Calculated properties

LiMnI₃ in C2/m; r2SCAN+U+rVV10; V/N 36 Å³ per atom
Cu₂CdGeSe₃S in Cm; DFT-r2SCAN; V/N 22 Å³ per atom
AgCuZnGeTe₄ in I4̄; r2SCANh; V/N 29 Å³ per atom
GeSi₂O₆ in C2/c; DFT-PBEsol; V/N 14 Å³ per atom
Li₂Ni₃MnO₆ in C2; r2SCAN+U; V/N 9 Å³ per atom
cesium metatitanate in Cmcm; DFT-HSE06; V/N 20 Å³ per atom
tin hexathiohypodiphosphate in P2₁/c; DFT-r2SCAN; V/N 24 Å³ per atom; vs observed: volume 22.66 Å³/atom (diffraction)
Tb2CuGe3 in Fmmm; DFT-r2SCAN; V/N 20 Å³ per atom
Y₆FeSb₂ in P6̄2m; r2SCAN+rVV10; V/N 27 Å³ per atom; vs observed: volume 26.85 Å³/atom (diffraction)
Nb2S in C2/m; DFT-r2SCAN; V/N 18 Å³ per atom
Ca2La3Ge3 in P63/mcm; DFT-r2SCAN; V/N 29 Å³ per atom
Gd₂Mo₂O₇ in Fd3̄m; r2SCANh; V/N 13 Å³ per atom